First-principles data

In experiments on GaTe (C2/m), the bulk modulus is 30 GPa (lattice constants under pressure). With r2SCAN, we obtain for rock-salt gallium(II) telluride (No. 225) a K0 of 54 GPa.

With PBEsol, we obtain for Co2Si2Ge (No. 164) a K0 of 186 GPa.